At the B3LYP level, Ba2ZrTiO6 (P4mm) (+3% biaxial strain in the (001) plane, other dimensions held) shows a computed band gap of 4.14 eV. Experimentally, unstrained Ba2ZrTiO6 (alloy, Pm-3m) has a band gap of 3.3 eV (diffuse reflectance).